Calculated properties

According to OFR2, HfTa2V3N6 (P-6m2) has a volume per atom of 9.7 Å3/atom.

According to r2SCAN, B$_{3}$As$_{2}$Sb (Imm2) ((010) plane strained biaxially by -2.4%) has a volume per atom of 14.5 Å3/atom.

At the Tersoff (force field) level, SiC (I2$_{1}$2$_{1}$2$_{1}$) (remark: doubtful: it relaxed to a cell whose proportions differ from the given one's by over 8%) shows a volume per atom of 11.2 Å3/atom. In experiments on SiC (R3m), the volume is 10.33 Å³/atom (diffraction).

According to r2SCAN, SrMg$_{6}$Al$_{2}$ (P4/mmm) has a volume per atom of 24.4 Å3/atom.

At the HSE06 level, ZnHfF$_{6}$ (Fm-3m) shows a volume per atom of 16.3 Å3/atom.

At the HSE06 level, ordered PdAl$_{0.5}$Ga$_{0.5}$ (P4/mmm) shows a volume per atom of 14.4 Å3/atom.

At the r2SCAN level, HfAu2CuZn2 (C2/m) shows a volume per atom of 16.2 Å3/atom.

According to HSE06, ordered Sn$_{0.5}$Ge$_{2.5}$Pb (Cmm2) has a volume per atom of 28.6 Å3/atom.

According to r2SCAN, ordered Ga$_{0.8}$Al$_{0.2}$P$_{0.8}$As$_{0.2}$ (Imm2) ((010) plane strained biaxially by -0.8%) has a volume per atom of 20.5 Å3/atom.

According to HSE06, HfTiVN$_{3}$ (Imm2) has a volume per atom of 9.9 Å3/atom.

At the SCAN+rVV10 level, C40 VSi$_{2}$ (P6$_{4}$22) shows a volume per atom of 12.4 Å3/atom. Experiment gives it a volume of 12.82 Å³/atom (diffraction).

According to optB86b-vdW, BaSe3 (P4/mbm) has a volume per atom of 26.7 Å3/atom. As measured, BaSe3 (P-421m) has a volume of 28.15 Å³/atom (diffraction).

At the PBEsol level, Ba$_{2}$CdB$_{2}$O$_{6}$ (C2/m) (+2% axial strain in the [010] direction) shows a volume per atom of 13.5 Å3/atom.

At the r2SCAN level, ordered Sn$_{0.4}$Si$_{0.6}$ (Imm2) (under an applied pressure of 4.5 GPa) shows a volume per atom of 24.1 Å3/atom.

At the PET-OMAD-S (machine-learned potential) level, Ca2AgSi (Fm-3m) shows a volume per atom of 22.8 Å3/atom.

According to r2SCAN, CaRhNiSi2 (I-4m2) (+2.4% uniaxial strain along [110]) has a volume per atom of 16.0 Å3/atom.

At the HISS level, Fe2Co (I4/mmm) (at 16 GPa) shows a volume per atom of 11.0 Å3/atom.

At the HSE06 level, IrCu (P4mm) shows a volume per atom of 13.1 Å3/atom.

According to HSE06, IrRhPt$_{10}$ (I4/mmm) (under an applied pressure of 3 GPa) has a volume per atom of 14.7 Å3/atom.

At the PBEsol level, SrMgZn2H8 (Cmmm) shows a volume per atom of 10.8 Å3/atom.

At the PBEsol level, Ge4Si3C (Pm) (-3.6% biaxial strain in the (100) plane) shows a volume per atom of 17.6 Å3/atom.

According to PBEsol, ordered Sn$_{0.5}$Ge$_{0.125}$Si$_{0.375}$ (Pmm2) has a volume per atom of 27.2 Å3/atom.

According to PET-OMat-S (machine-learned potential), Sr3Zn3BiAs2H3 (R3) (at 2.5 GPa) has a volume per atom of 19.3 Å3/atom.

According to r2SCAN+SOC, ordered GeS$_{0.2}$Se$_{0.2}$Te$_{0.6}$ (Cm) has a volume per atom of 26.0 Å3/atom.

According to MS2, ordered SrS$_{0.5}$Se$_{0.5}$ (P4/mmm) has a volume per atom of 29.2 Å3/atom.

At the MACE-MPA-0 (machine-learned potential) level, PdAuNiSn (P3m1) shows a volume per atom of 19.0 Å3/atom.

At the r2SCAN+rVV10+SOC level, Rb$_{2}$ZrClI$_{3}$Br$_{2}$ (Cm) shows a volume per atom of 37.0 Å3/atom.

At the PET-OMat-S (machine-learned potential) level, ZrRuCu$_{2}$ (P4/mmm) shows a volume per atom of 14.7 Å3/atom.

At the PET-OMat-S (machine-learned potential) level, Al$_{6}$PAs$_{5}$ (P-4m2) (under an applied pressure of 2 GPa) shows a volume per atom of 22.5 Å3/atom.

At the LDA level, ordered BaMgAl$_{0.5}$Ga$_{2.5}$ (C222) shows a volume per atom of 22.4 Å3/atom.

At the r2SCAN level, Sr$_{4}$CdAg$_{3}$In$_{4}$ (Pm) shows a volume per atom of 28.0 Å3/atom.

At the optB88-vdW level, HfMoSn2S8 (C2/m) shows a volume per atom of 23.3 Å3/atom.